Calculated properties

Calculations on rock-salt InAs (space group Fm-3m) (-1% biaxial strain in the (001) plane) with DFT-PBEsol (remark: without LO-TO splitting) yield a top zone-centre optical mode of 137 cm-1. In the lab, unstrained InAs (zincblende, F-43m) shows a highest zone-centre phonon of 217.4 cm⁻¹ (300 K, polarized micro-Raman).